| Formula | Space group | Method | Bulk modulus B_0 [GPa] | measured |
|---|---|---|---|---|
| Ba3GeN | Pm-3m, #221 | GGA-PBEsol | 38 | - |
| ZnSbSe | Pmn21, #31 | GGA-PBEsol | 60 | - |
| CuInSe2 (copper indium diselenide) | P3m1, #156 | N12 | 50 | CuInSe2 (I-42d): bulk modulus 72 GPa (X-ray diffraction in a diamond anvil cell) |
| LaPdAu2 | R3m, #160 | SevenNet-l3i5 (machine-learned potential) | 80 | - |
| RbK3I4Br2Cl2 | P1 | r²SCAN | 11 | - |
| ScIn3O6 | P-6m2, #187 | SevenNet-l3i5 (machine-learned potential) | 144 | - |
| BaInCu2 | R3m, #160 | GGA-PBEsol | 48 | - |
| ordered Na1.5Li0.5Te | P-4m2, #115 | MACE-MPA-0 (machine-learned potential) | 22 | - |